Calculated properties

hexagonal close-packed Ru, ε = +1.5% along [112̄0], all other strain components zero
functional: LAK
density of states within about 0.2 eV of the Fermi level: 0.845 states/eV per atom
mean Fermi velocity: 6.273 10⁵ m/s
energy relative to the unstrained cell: 5.235 meV/atom
uniaxial stress, positive in tension: 7.488 GPa

CoSe₂ (space group C2/m), pressure: 9 GPa
functional: r2SCAN+rVV10
density of states within about 0.2 eV of the Fermi level: 0.252 states/eV per atom

Ti₃AuIn₂ (space group P4/mmm), fixed Sc₃AuIn₂ cell
functional: r²SCAN
density of states within about 0.2 eV of the Fermi level: 0.772 states/eV per atom
spin polarisation near the Fermi level: 45.68 %
elastic constant C11: 58.85 GPa
elastic constant C12: 31.12 GPa
elastic constant C13: 48.00 GPa
elastic constant C33: 29.52 GPa

La2Mo2C3 (space group C2/m)
functional: r²SCAN
density of states within about 0.2 eV of the Fermi level: 0.390 states/eV per atom

Co2CuAl4 (space group R-3m)
functional: LAK
density of states within about 0.2 eV of the Fermi level: 0.276 states/eV per atom

ScBi₂Sb (space group Cmc2₁)
functional: BEEF-vdW
density of states within about 0.2 eV of the Fermi level: 0.553 states/eV per atom

GdPdSn (space group P-62m), on the lattice of GdPdAl
functional: HISS
density of states within about 0.2 eV of the Fermi level: 0.244 states/eV per atom
spin polarisation near the Fermi level: 6.05 %
largest spin moment on one atom: 7.142 μB

IrCuS4 (space group Cmmm)
functional: N12
density of states within about 0.2 eV of the Fermi level: 0.959 states/eV per atom

MnFe₄Co₄Ni (space group P4mm), -1.5% [110] uniaxial strain
functional: r²SCAN
density of states within about 0.2 eV of the Fermi level: 0.832 states/eV per atom
spin polarisation near the Fermi level: -56.16 %
largest spin moment on one atom: 3.073 μB

Ag₆ZnGa (space group P4/mmm)
functional: r²SCAN
density of states within about 0.2 eV of the Fermi level: 0.305 states/eV per atom

MnPt₄Zn₃ (space group Pmmm)
functional: BEEF-vdW
density of states within about 0.2 eV of the Fermi level: 0.260 states/eV per atom
spin polarisation near the Fermi level: -16.77 %
largest spin moment on one atom: 3.886 μB

CoPt₃ (space group P4/nmm)
functional: GGA-PBEsol
density of states within about 0.2 eV of the Fermi level: 1.374 states/eV per atom
spin polarisation near the Fermi level: -15.17 %
largest spin moment on one atom: 1.809 μB
experimental value: CoPt3 (Pm-3m): ordered moment = 1.64 μB (for Co, polarized neutron diffraction)

BaPtIrSi2 (space group I-4m2), on the lattice of BaPtIrGe2
functional: r²SCAN
density of states within about 0.2 eV of the Fermi level: 0.435 states/eV per atom

Ti3TaC2N2 (space group R-3m), +1.5% biaxial strain in the (10-10) plane
functional: SG4
density of states within about 0.2 eV of the Fermi level: 0.355 states/eV per atom

RuIr3 (space group Pm-3m), on the lattice of ZrIr3
functional: DFT-LDA
density of states within about 0.2 eV of the Fermi level: 1.099 states/eV per atom
mean Fermi velocity: 5.896 10⁵ m/s

TiRuNi3In3 (space group Amm2)
functional: GGA-PBEsol
density of states within about 0.2 eV of the Fermi level: 0.702 states/eV per atom

LiNi₂ (space group Fd3̄m)
functional: OFR2
density of states within about 0.2 eV of the Fermi level: 0.750 states/eV per atom

CoFe3PdNi3 (space group Imm2)
functional: r²SCAN
density of states within about 0.2 eV of the Fermi level: 0.563 states/eV per atom
spin polarisation near the Fermi level: -52.37 %
largest spin moment on one atom: 3.085 μB

Hf₃Se₂Te₄ (space group P3̄m1)
functional: r2SCAN+D3(BJ)
density of states within about 0.2 eV of the Fermi level: 0.213 states/eV per atom
shear modulus (Hill average): 20.72 GPa
Young's modulus (Hill average): 49.90 GPa
elastic constant C11: 87.66 GPa
elastic constant C12: 14.77 GPa
elastic constant C13: 9.13 GPa

MnFe₂Si (space group Fm3̄m)
functional: r²SCAN
density of states within about 0.2 eV of the Fermi level: 0.964 states/eV per atom
mean Fermi velocity: 2.945 10⁵ m/s
spin polarisation near the Fermi level: -33.51 %
largest spin moment on one atom: 2.538 μB

Lu₅Se₄O (space group I4/mmm)
functional: GGA-PBEsol
density of states within about 0.2 eV of the Fermi level: 0.392 states/eV per atom

Ir₃AgCu₂ (space group P3m1)
functional: r²SCAN
density of states within about 0.2 eV of the Fermi level: 0.795 states/eV per atom

W3Au (space group Pm-3n)
functional: rev-vdW-DF2
remark: doubtful
density of states within about 0.2 eV of the Fermi level: 0.641 states/eV per atom

Mn₂CoIn (space group F4̄3m)
functional: WC
remark: doubtful
density of states within about 0.2 eV of the Fermi level: 0.522 states/eV per atom
mean Fermi velocity: 1.726 10⁵ m/s
spin polarisation near the Fermi level: 23.53 %
largest spin moment on one atom: 2.984 μB
magnetocrystalline anisotropy (positive for an easy axis): 0.000 meV/atom
magnetocrystalline anisotropy per volume (positive for an easy axis): 0.000 MJ/m³